Calculated properties

In experiments on Zr2Si (I4/mcm), the volume is 19.29 Å³/atom (diffraction). With DFT (r2SCAN), we obtain for tetragonal dizirconium silicide (Zr$_2$Si) (space group I4/mcm) an average volume per atom of 19 Å3/atom.
With DFT (r2SCAN), we obtain for a statistically disordered mixed crystal of Mo$_{0.5}$Ta$_{0.5}$B (space group Cmcm) an average volume per atom of 11 Å3/atom.